Calculations on CaNiO2 [P4/mmm, no. 123] (under an applied pressure of 8 GPa) with DFT-PBEsol yield a volume per atom of 11 Å³ per atom. With OFR2, we obtain for L12 Pt3In [Pm-3m] (-0.8% uniaxial strain along [110]) a volume per atom of 16 Å³ per atom. Measurements on unstrained Pt3In (Pm-3m) find a volume of 15.86 Å³/atom (diffraction). With rev-vdW-DF2, we obtain for ordered In0.75Ga0.25Te0.25Se0.5S0.25 [P2/m, no. 10] a volume per atom of 29 Å³ per atom. Calculations on Ru4FeAl3 [P4/mmm] with DFT (r2SCAN) yield a volume per atom of 13 Å³ per atom. Calculations on CTe2 [R-3c] (at 1 GPa) with PET-OMAD-S+D3(BJ) (machine-learned potential) yield a volume per atom of 22 Å³ per atom. With rMS-RPBEl, we obtain for hexagonal close-packed Ta a volume per atom of 18 Å³ per atom. As measured, Ta (P-421m) has a volume of 18.44 Å³/atom (295 K, diffraction). With PET-MAD-S 1.6+D3(BJ) (machine-learned potential), we obtain for KO [Cmce] (-0.75% uniaxial strain along [100]) a volume per atom of 18 Å³ per atom. As measured, unstrained KO (Cmce) has a volume of 19.10 Å³/atom (diffraction). Calculations on YRh2GaGe [P4/nmm, no. 129] with MACE-MPA-0 (machine-learned potential) yield a volume per atom of 18 Å³ per atom. Calculations on ordered Ba2Ir2GaSi0.5Ge0.5 [I4mm, no. 107] with DFT-PBEsol yield a volume per atom of 25 Å³ per atom. With DFT (r2SCAN), we obtain for SrPdNiBiSb [P4/nmm] a volume per atom of 23 Å³ per atom. Calculations on La4O3 [I4/mmm, no. 139] (under biaxial strain of -0.5% in the (001) plane) with DFT (r2SCAN) yield a volume per atom of 20 Å³ per atom. With PET-OMat-S (machine-learned potential), we obtain for Ta5Ag3 [C2/m, no. 12] a volume per atom of 18 Å³ per atom. With PET-MAD-S 1.6 (machine-learned potential), we obtain for Ta4Nb3W [P4/mmm, no. 123] a volume per atom of 18 Å³ per atom. With MACE-MPA-0+D3(BJ) (machine-learned potential), we obtain for SeOCl2 [P21/m] (at 1.5 GPa) (remark: doubtful: it relaxed to a cell whose proportions differ from the given one's by over 8%) a volume per atom of 23 Å³ per atom. Calculations on MnInSi [Pnma, no. 62] with r²SCAN+rVV10 yield a volume per atom of 15 Å³ per atom. With hybrid DFT (HSE06), we obtain for Mn3Fe2Co2 [R3m, no. 160] (under biaxial strain of +0.5% in the (0001) plane) a volume per atom of 10 Å³ per atom. With hybrid DFT (HSE06), we obtain for Tl2WBr6 [Fm-3m, no. 225] (under biaxial strain of -3% in the (111) plane) (remark: doubtful: the cells may be in different spin or electronic states, so their differences needn't come from the stated change) a volume per atom of 31 Å³ per atom. With r²SCAN+D3(BJ), we obtain for GaBrI2 [P-1] (at 4 GPa) a volume per atom of 31 Å³ per atom. Calculations on Nb4W5 [P-3m1] with hybrid DFT (HSE06) yield a volume per atom of 17 Å³ per atom. Calculations on K5PtAuO2 [P4/mmm, no. 123] with GAM yield a volume per atom of 30 Å³ per atom. Calculations on ordered In0.875Al0.125Sb [Amm2, no. 38] (uniaxial strain ∥ [010]: -2%) with PET-OMat-S (machine-learned potential) yield a volume per atom of 35 Å³ per atom. With N12, we obtain for TlSe-type InGaSe2 [I4/mcm] a volume per atom of 25 Å³ per atom. Calculations on NaAl2S3I [Cm, no. 8] with PET-OMat-S (machine-learned potential) yield a volume per atom of 27 Å³ per atom. Calculations on NiPd3InSn [P3m1, no. 156] with OFR2 yield a volume per atom of 16 Å³ per atom. With DFT (r2SCAN), we obtain for CoNi2Ga [P4/mmm] (-3% biaxial strain in the (001) plane) a volume per atom of 11 Å³ per atom. Calculations on orthorhombic Cu3Ge (under biaxial strain of -1% in the (001) plane) with DFT (r2SCAN) yield a volume per atom of 12 Å³ per atom. With r²SCAN+SOC, we obtain for Al4NP2As [Pmm2, no. 25] a volume per atom of 18 Å³ per atom. With hybrid DFT (HSE06), we obtain for Ga3AlN3P [R3m] (-1% biaxial strain in the (0001) plane) a volume per atom of 13 Å³ per atom. With EAM (force field), we obtain for Ni3Pt4Cu [P4/mmm, no. 123] (uniaxial strain ∥ [001]: +2%) a volume per atom of 13 Å³ per atom. Calculations on TiFe4In [F-43m, no. 216] (under biaxial strain of +1.6% in the (111) plane) with MACE-MPA-0 (machine-learned potential) yield a volume per atom of 14 Å³ per atom. Calculations on ordered BiSbSe1.5Te1.5 [P2/m, no. 10] with r²SCAN+D3(BJ) yield a volume per atom of 31 Å³ per atom. Calculations on Zr2Se3Te [C2/m] with HSE06+D3 yield a volume per atom of 27 Å³ per atom.